DFT results

We ran r²SCAN+U on La2ZnNiO6 [P21/c] and found that its volume is 11.5 Å³ per atom. When orthorhombic AlInCdO₄ [No. 63] is calculated with r2SCAN, the volume is 12.4 Å³ per atom. When rhombohedral Pd₂Y₃ [No. 148] is calculated with r2SCAN, the volume is 24.5 Å³ per atom. When tetragonal Zn₈Cu₄Y [No. 139] is calculated with r2SCAN, the volume is 14.2 Å³ per atom. When α-Ta₂C (spin polarization neglected) is calculated with r2SCAN, the volume is 13.8 Å³ per atom. Measurements on Ta2C (P-3m1) find a volume of 13.77 Å³/atom (293 K, diffraction). When monoclinic AsN₉ [No. 14] is calculated with r²SCAN+rVV10, the volume is 13.6 Å³ per atom. When hexagonal CsHgNO₃Br₂ [No. 194] is calculated with r²SCAN+rVV10, the volume is 23.2 Å³ per atom. When cubic MoNb [No. 221] (spin polarization neglected) is calculated with r2SCAN, the volume is 16.7 Å³ per atom. When Sc2CO [R-3m] is calculated with r²SCAN+rVV10, the volume is 11.9 Å³ per atom. When tetragonal In₂CuAsTe₂ [No. 119] is calculated with HSE06+D3, the volume is 28.4 Å³ per atom. When monoclinic NbSe₅ [No. 12] is calculated with rev-vdW-DF2, the volume is 22.5 Å³ per atom. When calcite-type VBO₃ is calculated with r²SCAN+U, the volume is 9.0 Å³ per atom. Experimentally, it has a volume of 8.64 Å³/atom (diffraction). We ran revTPSS on TaCuGa2 [P4/mmm] and found that its volume is 14.3 Å³ per atom. We ran r²SCAN+rVV10 on La5Bi2Sb2 [Cmce] and found that its volume is 33.8 Å³ per atom. We ran r²SCAN+rVV10 on rhombohedral AlSe [No. 160] and found that its volume is 25.0 Å³ per atom. We ran r²SCAN+rVV10 on rhombohedral Mo₇La₇O₃₀ [No. 148] and found that its volume is 12.9 Å³ per atom. We ran r²SCANh on monoclinic Hf₇Zn₁₆HoO₃₂ [No. 12] and found that its volume is 12.8 Å³ per atom. We ran r2SCAN on trigonal AlGeO₃ [No. 162] and found that its volume is 11.7 Å³ per atom. We ran r2SCAN on orthorhombic ZrCuNaSe₃ [No. 62] and found that its volume is 22.5 Å³ per atom. When CaIn2O4 [Pnma] is calculated with r2SCAN, the volume is 12.6 Å³ per atom. When tetragonal AlInSrTe₄ [No. 125] is calculated with r2SCAN, the volume is 35.8 Å³ per atom. When orthorhombic MnNiLiO₄ [No. 74] is calculated with r2SCAN, the volume is 9.5 Å³ per atom. When Y5Rh2Te2 [Cmce] is calculated with r2SCAN, the volume is 26.2 Å³ per atom. We ran r2SCAN on Ag₅Li₈ γ-brass and found that its volume is 16.6 Å³ per atom.